Crystal, Space group, System, Method, Remark, Result, measured
Mg4Ra2Se5S, C2, -, PET-MAD-S 1.6 (machine-learned potential), -, formation energy per atom -1.77 eV per atom, -
SrPdNi4, P-6m2, -, HSE12s, "doubtful: the run may have ended in a false, metastable or unconverged electronic or spin state", total magnetic moment per atom 0.66 μB per atom, -
RbI, F-43m, -, PET-OMAD-S (machine-learned potential), -, E − E_rocksalt 100.2 meV per atom, -
Na3KSiCN4, Cm, -, r²SCAN, -, mass density 2.142 g/cm³; average nearest-neighbor distance ⟨d_NN⟩ 1.843 Å; unit-cell parameter a 11.59 Å; b-axis length 5.166 Å; cell length c 5.303 Å; conventional unit-cell parameter β 94.38 °, -
WSTe, R3m, under an applied pressure of 1 GPa, HSE06@PBE, -, theoretical lowest direct bandgap 1.982 eV, -
TiCaO3, R3c, -, r²SCAN, -, static ε_r 53.4, "TiCaO3 (Pnma): static permittivity = 170 (300 K, low-frequency dielectric measurement)"
AlPO4, Cmmm, -, GGA-PBEsol, -, minimum optical phonon frequency ω_min at the Γ point (imaginary modes negative) 190.7 1/cm; directionally averaged lattice thermal conductivity κ_L at 300 K 56.06 W/(m K); average κ_L at 300 K (isotopically pure) 56.24 W/(m K), -
TiAs, P-6m2, -1% biaxial strain in the (0001) plane, AM05, -, total magnetic moment per atom 0.34 μB per atom, -
Y2SbTe, P4/mmm, cell parameters taken from In2SbTe, WC, -, average DOS within approximately ±0.2 eV of the Fermi level 0.386 states/eV per atom; mean magnitude of the group velocity on the Fermi surface 7.057 10⁵ m/s, -
Mg3NiO4, Pm-3m, -3% uniaxial strain along [110], r²SCAN, -, theoretical VBM–CBM gap 2.71 eV, -
Te, Fmmm, -, MN12-SX, -, theoretical VBM–CBM gap 0.00 eV, Te (trigonal): band gap = 0.33 eV (thermal gap)
CdZn3O2SeS, P1, -, r²SCAN, -, mass density 5.537 g/cm³; average nearest-neighbor distance ⟨d_NN⟩ 2.111 Å; unit-cell parameter a 5.108 Å; b-axis length 5.214 Å; cell length c 6.156 Å; average nearest-neighbor distance around S (CN = 4) 2.400 Å, -
CuAl2Se3I, Cm, at 4 GPa, GGA-PBEsol, -, volume 22.8 A^3/atom, -
NbW, P2_1/m, -, optB86b-vdW, -, average DOS within approximately ±0.2 eV of the Fermi level 0.660 states/eV per atom; mean magnitude of the group velocity on the Fermi surface 6.207 10⁵ m/s, -
ordered Sn0.75Ge0.25O2, P-4m2, ε_biax = -2% in the (110) plane, r²SCAN+D3(BJ)-ATM, -, theoretical lowest direct bandgap 2.467 eV, -
GaAl2Cd3Ir6, Cmmm, -, MS-B86bl, doubtful: it includes the strain energy of another functional's geometry, mixing energy relative to Ir2CdAl and Ir2CdGa in the P4/mmm structure 0.385 meV per atom, -
Nb2W4C3Si3, P3m1, -, GGA-PBEsol, -, theoretical VBM–CBM gap 0.00 eV, -
Y2LuAlO6, R-3, -1% biaxial strain in the (10-10) plane, HSE06, -, theoretical lowest direct bandgap 5.808 eV, -
AlPOTe2Se, P1, -, GGA-PBEsol, -, incompressibility 18 GPa, -
CrBi2CuO6, C2/m, -, HISS, doubtful, theoretical VBM–CBM gap 1.78 eV, -
Pb2SSe2Te, P3m1, -, SCAN+rVV10, -, formation energy per atom -0.12 eV per atom, -
AlCuNiZr, F-43m, -, PET-OMat-S (machine-learned potential), -, formation energy per atom -0.51 eV per atom, -
Sn6O, P-31m, -, GFN1-xTB (tight binding), -, volume 18.1 A^3/atom, -
CaSr2Sb2, Cmc2_1, -, r²SCAN, without LO-TO splitting, highest-frequency Γ mode without LO–TO splitting 223 1/cm, -
ScTi5, P-62m, -, HSE06, -, average DOS within approximately ±0.2 eV of the Fermi level 0.543 states/eV per atom; arithmetic mean of the Voigt and Reuss shear moduli 63.63 GPa; Young's modulus (Voigt–Reuss–Hill average) 160.0 GPa; c11 195.4 GPa; c12 71.75 GPa; c13 69.27 GPa, -
SO3, Pnma, -, HSE12s+SOC, doubtful: it relaxed to a cell whose proportions differ from the given one's by over 8%, theoretical lowest direct bandgap 2.960 eV, -
GaBNP, P3m1, ε_biax = -3.6% in the (0001) plane, BLYP, -, volume 11.7 A^3/atom, -
LaNa2CsI6, R3, -, AM05, doubtful, hole conductivity effective mass (directional harmonic mean) 1.836 m₀, -
2H-GaAgO2, -, -, GGA-PBEsol, -, volume 11.9 A^3/atom, "GaAgO2 (Pna21): volume = 13.59 Å³/atom (293 K, diffraction)"
AuBa2Sb, Fm-3m, -, PBEsol+D3(BJ), -, formation energy per atom -0.93 eV per atom, -
Ti3MoCuNi, I4/mmm, -, EAM (force field), -, volume 15.2 A^3/atom, -
PbGe4C, I-4m2, at 3 GPa, GGA-PBEsol, -, average DOS within approximately ±0.2 eV of the Fermi level 0.303 states/eV per atom, -